Crystal	Symmetry	Theory	Remark	Result	experiment
LuBeCrO4	Pnma	HSE06 hybrid DFT	-	theoretical smallest valence-to-conduction band separation at the same k-point 4.94 eV; theoretical E_g (with SOC) 4.76 eV	-
NaGdTi2O6	Cmcm	HSE06 hybrid DFT	-	theoretical smallest valence-to-conduction band separation at the same k-point 3.74 eV; theoretical E_g (with SOC) 3.72 eV	-
CdZnO2	P3m1	HSE06 hybrid DFT	-	theoretical smallest valence-to-conduction band separation at the same k-point 1.51 eV; ρ_calc 6.20 g/cm3; E_compound − E_competing phases 62 meV atom⁻¹	-
Al6As4O15	C2/c	HSE06 hybrid DFT	-	theoretical smallest valence-to-conduction band separation at the same k-point 5.29 eV	-
TlGe2BO6	I4_1/a	HSE06 hybrid DFT	-	theoretical smallest valence-to-conduction band separation at the same k-point 5.59 eV	-
WMoGe2As2	Cm	HSE06 hybrid DFT	-	theoretical smallest valence-to-conduction band separation at the same k-point 0.37 eV; ρ_calc 9.60 g/cm3; E_compound − E_competing phases 15 meV atom⁻¹	-
Pb2Ga4SiO10	Fdd2	HSE06 hybrid DFT	-	theoretical smallest valence-to-conduction band separation at the same k-point 5.27 eV; theoretical E_g (with SOC) 4.94 eV	-
Sr3TeO6	I4_1/a	HSE06 hybrid DFT	-	theoretical smallest valence-to-conduction band separation at the same k-point 5.16 eV; ρ_calc 5.59 g/cm3; E_compound − E_competing phases 5 meV atom⁻¹	-
Sr2La2Ge2O9	P2_1/c	HSE06 hybrid DFT	-	theoretical smallest valence-to-conduction band separation at the same k-point 5.28 eV	-
orthorhombic Sb2Se3	Pnma	HSE06 hybrid DFT	-	theoretical smallest valence-to-conduction band separation at the same k-point 1.44 eV	smallest direct gap = 1.17 eV (orthorhombic, 298 K)
HgCd3As2Br2	P2/m	r2SCAN+rVV10	-	theoretical smallest valence-to-conduction band separation at the same k-point 1.21 eV	-
MoSeS	P-6m2	HSE06 hybrid DFT	-	theoretical smallest valence-to-conduction band separation at the same k-point 1.08 eV	-
RbPrSe4	P4/nbm	HSE06 hybrid DFT	4f levels left out	theoretical smallest valence-to-conduction band separation at the same k-point 2.12 eV	-
ScCr(BO3)2	R-3	HSE06 hybrid DFT	-	theoretical smallest valence-to-conduction band separation at the same k-point 4.79 eV	-
GeO2	I-43m	HSE06 hybrid DFT	-	theoretical smallest valence-to-conduction band separation at the same k-point 5.87 eV; theoretical E_g (with SOC) 5.83 eV; ρ_calc 2.81 g/cm3; E_compound − E_competing phases 26 meV atom⁻¹	GeO2 (rutile, P42/mnm): band gap = 4.68 eV (10 K, optical absorption); GeO2 (tetragonal, P42/mnm): density = 6.3 g/cm³
RbTiO(NO3)3	P21	HSE06 hybrid DFT	-	theoretical smallest valence-to-conduction band separation at the same k-point 4.45 eV; theoretical E_g (with SOC) 4.45 eV	-